Computed values

Ag₃Se₄V (space group P4̄3m, No. 215)
functional: HSE06 hybrid DFT
computed band-gap energy: 1.57 eV

AgAs₃Si₂ (space group Cc, No. 9)
functional: HSE06+D3
computed band-gap energy: 0.63 eV

Na₂S₃Sn₂ (space group Cm, No. 8)
functional: HSE06 hybrid DFT
computed band-gap energy: 1.92 eV

ordered MgTe₀.₅Se₀.₅ (space group P6₃/mmc, No. 194)
functional: DD-RSH-CAM with spin-orbit coupling
computed band-gap energy: 1.50 eV

Na3AlAs2 (space group Ibam)
functional: HSE06 hybrid DFT
computed band-gap energy: 1.64 eV

P₃Ru (space group Im3̄, No. 204)
functional: r2SCAN meta-GGA
computed band-gap energy: 0.00 eV

HfO₄Pt (space group Imma, No. 74)
functional: HSE06 hybrid DFT
computed band-gap energy: 2.74 eV

As₄Li₂Na₄NiW (space group I222, No. 23)
functional: HSE06 hybrid DFT
computed band-gap energy: 0.70 eV

Co₄Ge₃Sn₃Te₆ (space group R3̄, No. 148)
functional: HSE06 hybrid DFT
computed band-gap energy: 1.08 eV

MoO₆Y₂ (space group Ccce, No. 68)
functional: HSE06 hybrid DFT
computed band-gap energy: 3.99 eV

H₅OsTm (space group Cmcm, No. 63)
functional: GW (G0W0@r2SCAN)
remark: 4f levels left out
computed band-gap energy: 2.49 eV

ZnGe2Se (space group R3m)
functional: HSE06 hybrid DFT
computed band-gap energy: 1.09 eV

Be₂GeO₄ (space group Pc, No. 7)
functional: HSE06 hybrid DFT
computed band-gap energy: 6.08 eV

OSb₂Se₂ (space group C2/m, No. 12)
functional: HSE06+D3
computed band-gap energy: 1.25 eV

orthorhombic cadmium metastannate
functional: HSE06 hybrid DFT
computed band-gap energy: 2.57 eV
measured: band gap 3.0 eV (powder)

Ag2Mg2CdTe4 (space group C2/m)
functional: HSE06 hybrid DFT
computed band-gap energy: 0.88 eV

F₆O₁₈S₈SnTe₂ (space group P1̄, No. 2)
functional: HSE06+D3
computed band-gap energy: 2.17 eV

As₅Bi₃CaGe₃O₂₄ (space group P3, No. 143)
functional: HSE06 hybrid DFT
computed band-gap energy: 3.61 eV

NaSnTe₃Y (space group Imm2, No. 44)
functional: r2SCAN+rVV10
computed band-gap energy: 1.38 eV

AlIn₂Sb₃ (space group I4̄m2, No. 119)
functional: HSEsol
computed band-gap energy: 0.99 eV

bismuth oxysulfide (Bi₂O₂S) (space group Pnnm, No. 58)
functional: HSE06 hybrid DFT
computed band-gap energy: 1.58 eV

CoCu₁₁In₄S₁₆ (space group P4̄, No. 81)
functional: r2SCAN+rVV10
computed band-gap energy: 0.00 eV

Ca2Y3Bi4Hf3O8 (space group Amm2)
functional: DFT (PBEsol)
computed band-gap energy: 0.00 eV

Lu₃NaO₁₂Rb₄Ta₂ (space group C2, No. 5)
functional: r2SCANh
computed band-gap energy: 4.96 eV